First-principles data

Calculations on Ga₂In₄P₅As in P3m1 with PBEsol+D3 yield a volume of 24.0 Å³ per atom.
Calculations on BaGa6 in P4/mmm with PET-MAD-S 1.6 (machine-learned potential) yield a volume of 22.1 Å³ per atom.
With r2SCAN, we obtain for WCl3 in R-3c (remark: doubtful: a missing or small moment may come from starting with too little spin, or none) a volume of 21.1 Å³ per atom.
Calculations on ordered FeAl₁.₅Ga₀.₅ in C2 (+1% biaxial strain in the (001) plane) with CHGNet 0.3.0 (machine-learned potential) yield a volume of 13.2 Å³ per atom.
Calculations on intermetallic V₂Ni in Fmmm with HSE06 yield a volume of 12.0 Å³ per atom.
With r2SCAN, we obtain for In5GaAl2O12 in P1 (+2% biaxial strain in the (100) plane) a volume of 11.7 Å³ per atom.
With MACE-MPA-0 (machine-learned potential), we obtain for the calcium thallium iodide CaTl₂I₄ in C2/m (at 1 GPa) a volume of 41.0 Å³ per atom.
With SCAN+rVV10, we obtain for ordered Ga₀.₇₅Al₀.₂₅As₀.₅P₀.₅ in Pmm2 a volume of 21.4 Å³ per atom.
Calculations on ordered Ba₂Zn₂Si₀.₅Ge₀.₅Pb in Imm2 with optB88-vdW yield a volume of 31.6 Å³ per atom.
With PET-MAD-S 1.6 (machine-learned potential), we obtain for Al5P4As in Imm2 a volume of 21.0 Å³ per atom.
Calculations on intermetallic CaMg₅La₄ in P2/m with PBEsol yield a volume of 29.3 Å³ per atom.
When InNbO4 (P2/c) is measured, the volume is 11.96 Å³/atom (diffraction). Calculations on the indium niobium oxide InNbO₄ in P2₁2₁2 with MS1 yield a volume of 12.3 Å³ per atom.
Calculations on the indium thallium aluminum antimonide In₂TlAl₂Sb₅ in Imm2 with r2SCAN yield a volume of 33.1 Å³ per atom.
As measured, unstrained LuTaO4 (P2/c) has a volume of 11.92 Å³/atom (diffraction). Calculations on the lutetium tantalum oxide LuTaO₄ in P2/c (+0.8% uniaxial strain along [010]) with PBEsol yield a volume of 11.8 Å³ per atom.
With r2SCAN, we obtain for cubic double perovskite MnSr₂TeO₆ (remark: not the ground state) a volume of 13.0 Å³ per atom.
With EAM (force field), we obtain for intermetallic Ti₂W₃ in R3̄m (+3% biaxial strain in the (0001) plane) a volume of 17.5 Å³ per atom.
With HSE06, we obtain for intermetallic CaCu₂Al in P6₃/mmc a volume of 19.7 Å³ per atom.
Calculations on KTlSn2Br6 in R3 with r2SCAN (remark: doubtful: it relaxed to a cell whose proportions differ from the given one's by over 8%) yield a volume of 38.6 Å³ per atom.
Calculations on the strontium gold antimonide Sr₂AuSb in Fm3̄m with r2SCAN yield a volume of 30.7 Å³ per atom.
With PBEsol, we obtain for the rubidium cesium iridium oxide Rb₂CsIrO₆ in Fm3̄m a volume of 20.1 Å³ per atom.
Calculations on the lutetium osmium silicide LuOsSi₃ in I4mm with r2SCAN yield a volume of 16.8 Å³ per atom.
Calculations on the barium strontium oxide Ba₂SrO₃ in Cmcm with MACE-MPA-0 (machine-learned potential) yield a volume of 20.3 Å³ per atom.
Experimentally, unstrained SiO2 (P3221) has a volume of 12.56 Å³/atom (298 K, diffraction). With non-SCC DFTB (tight binding), we obtain for quartz (SiO₂) in P3₂21 (+2% biaxial strain in the (0001) plane) a volume of 12.8 Å³ per atom.
With LDA, we obtain for ordered Al₀.₅Ga₀.₅Sb₀.₂₅As₀.₇₅ in Pmm2 (-0.75% biaxial strain in the (001) plane) a volume of 23.5 Å³ per atom.